Computed values

zinc-blende HgSe [F-43m]
functional: PBE
shear modulus (Hill average): 13.91 GPa
Young's modulus (Hill average): 37.63 GPa
elastic constant C11: 52.62 GPa
elastic constant C12: 37.71 GPa
elastic constant C44: 21.09 GPa
Poisson's ratio (Hill average): 0.353
observed: shear modulus = 14.8 GPa (isotropic average of measured elastic constants), C11 = 62.2 GPa (ultrasonic wave velocities), C12 = 44 GPa (cubic), C44 = 23.07 GPa (0 K, 10 MHz ultrasonic pulse-echo), Poisson's ratio = 0.361 (isotropic average of measured elastic constants)

rhombohedral yttrium orthoaluminate (YAlO3) [R3], neutral Al_Y defect (site 1 of 2), 40-atom cell
functional: HSE06@PBE
calculated widest gap near the Fermi level: 5.584 eV
calculated gap between filled and empty levels: 5.584 eV

(11-20) trigonal MgCdZnO3 surface [P3m1], 10.0 Å film
functional: MACE-MPA-0 (machine-learned potential)
surface energy: 0.84 J/m²

pyrite-type NiS2 [Pa-3], Sn substituting for Ni, 1 in 8
functional: PBE
remark: doubtful: it includes the strain energy of another functional's geometry
substitution energy: 1.23 eV

trigonal TaWC [P3m1]
functional: r2SCAN+rVV10
density of states within about 0.2 eV of the Fermi level: 0.319 states/eV per atom
mean Fermi velocity: 6.957 10⁵ m/s

monoclinic W2MoS5Se [Cm], isolated sheet, 1 layer
functional: r2SCAN+D3(BJ)
cleavage energy: 0.45 J/m²

W2SiGe [Pmm2], neutral W vacancy (next to 2 Ge and 4 Si), 32-atom cell
functional: LDA
density of states within about 0.4 eV of the Fermi level: 0.471 states/eV per atom

monoclinic SrMn2O4 [C2/c], Zn_Mn defect (site 1 of 2), 1 in 8
functional: PBE+U
calculated widest gap near the Fermi level: 2.209 eV
calculated gap between filled and empty levels: 0.000 eV

molybdenum (Mo), (111) slab, 6.3 Å film
functional: PBEsol
density of states within about 0.2 eV of the Fermi level: 1.057 states/eV per atom

tetragonal ordered Si0.5Ge0.25Sn0.25 [P-4m2], As_Sn defect, 1 in 8
functional: SevenNet-0 (machine-learned potential)
substitution energy: -0.35 eV

trigonal TaWMoP3 [P3m1]
functional: PET-OMat-S (machine-learned potential)
remark: without LO-TO splitting
highest zone-center phonon frequency: 430 cm⁻¹

(11-20) rhombohedral PtAgCu3 surface [R3m], 6.8 Å film
functional: EAM (force field)
surface energy: 1.74 J/m²

monoclinic NbSnSe2Te2 [P2/m]
functional: rev-vdW-DF2
density of states within about 0.2 eV of the Fermi level: 0.470 states/eV per atom

GaAlO3 [R3m], sheet, 1 layer
functional: LDA+SOC
remark: doubtful
ionization potential: 8.68 eV

tetragonal ordered Ge0.25Si0.75 [P-4m2], In_Ge defect, 1 in 8
functional: PBEsol
remark: doubtful
substitution energy: 1.11 eV

ZnTe [F-43m], (110) surface, 10.9 Å film
functional: PBEsol
electron affinity: 3.62 eV
observed: ZnTe (cubic, F-43m): electron affinity = 3.53 eV (298 K)

Cd2Zn2Se3Te [Cm], (010) surface, 10.5 Å film
functional: PBEsol
surface energy: 0.24 J/m²

Si2GeC [P63mc]
functional: AM05
remark: doubtful: it includes the strain energy of another functional's geometry
energy of mixing from SiC and SiGe in the P63mc structure: 469.1 meV/atom

orthorhombic Cd3F2Br2Cl2 [Fmmm]
functional: SevenNet-0 (machine-learned potential)
bulk modulus: 28 GPa

MoPI [P63mc], sheet, 4 layers
functional: r2SCAN+rVV10
cleavage energy: 0.95 J/m²

coloradoite (mercury telluride)
functional: PET-MAD-S 1.6 (machine-learned potential)
volume: 35.6 Å³ per atom
observed: volume = 33.50 Å³/atom (diffraction)

WMoN2 [P3m1], O substituting for N (site 4 of 4), 25% O
functional: r²SCAN
density of states within about 0.4 eV of the Fermi level: 0.435 states/eV per atom

(11-20) θ-tantalum nitride surface, 5.9 Å film
functional: WC
work function: 4.13 eV
observed: TaN (phase not stated): work function = 4.3 eV (film, approximate, gate metal)

gallium arsenide (GaAs), (110) slab, 12.2 Å film
functional: MS2
electron affinity: 4.02 eV
observed: electron affinity = 4.07 eV (single crystal, (110) face, photoelectric threshold minus gap)